First-principles data

PBE+D3(BJ) predicts that rhombohedral Bi<sub>3</sub>SbTe<sub>6</sub> (space group R3m) has a lattice parameter along the a axis of 4.359 Å, a c-axis lattice parameter of 60.30 Å, a theoretical density of 7.603 g/cm³ and an average nearest-neighbor distance of 3.084 Å.

Experiment gives unstrained GeSb4Te7 (hexagonal, P-3m1) a = 4.21, c = 23.65 Å. Experiment gives unstrained GeSb4Te7 (trigonal, P-3m1) a density of 6.503 g/cm³ (calculated from lattice parameters). rVV10 gives trigonal GST-147 (+2.4% biaxial strain in the (0001) plane) a lattice parameter along the a axis of 4.483 Å, a c-axis lattice parameter of 23.34 Å, a theoretical density of 5.940 g/cm³, an average nearest-neighbor distance of 3.100 Å, a d<sub>min</sub>(Ge–first shell) of 3.089 Å and a first-shell Ge bond distance (max.) of 3.089 Å.

rev-vdW-DF2 gives monoclinic Sn<sub>2</sub>Ge<sub>2</sub>SeTe<sub>3</sub> (space group Pm) a lattice parameter along the a axis of 4.570 Å, a lattice constant b of 4.256 Å, a c-axis lattice parameter of 11.92 Å, a theoretical density of 6.050 g/cm³, an average nearest-neighbor distance of 2.757 Å and a conventional unit cell angle β of 90.37 degrees.

GGA-PBEsol predicts that monoclinic SnGeSiN<sub>4</sub> (space group Pm) has a lattice parameter along the a axis of 8.109 Å, a lattice constant b of 3.117 Å, a c-axis lattice parameter of 8.139 Å, a theoretical density of 5.058 g/cm³, an average nearest-neighbor distance of 1.813 Å and a conventional unit cell angle β of 118.5 degrees.

GGA-PBE predicts that rhombohedral FeRuBi<sub>2</sub>O<sub>6</sub> (space group R3) (+1.5% uniaxial strain along [0001]) has a lattice parameter along the a axis of 5.645 Å, a c-axis lattice parameter of 14.04 Å, a theoretical density of 8.625 g/cm³, an average nearest-neighbor distance of 2.084 Å, a d<sub>min</sub>(Fe–first shell) of 1.978 Å and a first-shell Fe bond distance (max.) of 2.195 Å.

rev-vdW-DF2 gives trigonal WPdS<sub>3</sub>Se (space group P3m1) (at 4.5 GPa) a lattice parameter along the a axis of 3.328 Å, a c-axis lattice parameter of 10.99 Å, a theoretical density of 7.330 g/cm³, an average nearest-neighbor distance of 2.417 Å, a d<sub>min</sub>(W–first shell) of 2.433 Å and a first-shell W bond distance (max.) of 2.436 Å.

PBE+D3(BJ) predicts that monoclinic PbSiCl<sub>6</sub> (space group C2) has a lattice parameter along the a axis of 6.685 Å, a lattice constant b of 11.99 Å, a c-axis lattice parameter of 6.089 Å, a theoretical density of 3.317 g/cm³, an average nearest-neighbor distance of 2.312 Å and a conventional unit cell angle β of 113.2 degrees.

r²SCAN gives cubic perovskite KSnI3 (space group Pm-3m) (at 2 GPa) a lattice parameter along the a axis of 6.015 Å, a theoretical density of 4.110 g/cm³, an average nearest-neighbor distance of 3.256 Å, a d<sub>min</sub>(I–first shell) of 3.007 Å, a first-shell I bond distance (max.) of 3.007 Å and a dilatation ΔV/V of -9.461 %.

GGA-PBE gives trigonal HfCuN<sub>2</sub> (space group P3m1) (-3% uniaxial strain along [0001]) a lattice parameter along the a axis of 3.276 Å, a c-axis lattice parameter of 5.045 Å, a theoretical density of 9.565 g/cm³, an average nearest-neighbor distance of 2.004 Å, a d<sub>min</sub>(Cu–first shell) of 1.905 Å and a first-shell Cu bond distance (max.) of 2.090 Å.

As measured, NiGe (Pnma) has a = 5.381, b = 3.428, c = 5.811 Å (diffraction, on the paper's own axes). GGA-PBE gives MnP-type nickel germanide a lattice parameter along the a axis of 5.398 Å, a lattice constant b of 3.484 Å, a c-axis lattice parameter of 5.846 Å, a theoretical density of 7.935 g/cm³, an average nearest-neighbor distance of 2.355 Å and a d<sub>min</sub>(Ni–first shell) of 2.355 Å.

GGA-PBEsol predicts that trigonal Ga<sub>2</sub>AlIn<sub>3</sub>N<sub>6</sub> (space group P31m) has a lattice parameter along the a axis of 5.781 Å, a c-axis lattice parameter of 5.481 Å, a theoretical density of 6.227 g/cm³, an average nearest-neighbor distance of 1.969 Å, a d<sub>min</sub>(Ga–first shell) of 1.924 Å and a first-shell Ga bond distance (max.) of 2.032 Å.

GGA-PBEsol predicts that rhombohedral CrCdSe<sub>2</sub> (space group R3m) has a lattice parameter along the a axis of 4.152 Å, a c-axis lattice parameter of 20.59 Å, a theoretical density of 5.225 g/cm³ and an average nearest-neighbor distance of 2.517 Å.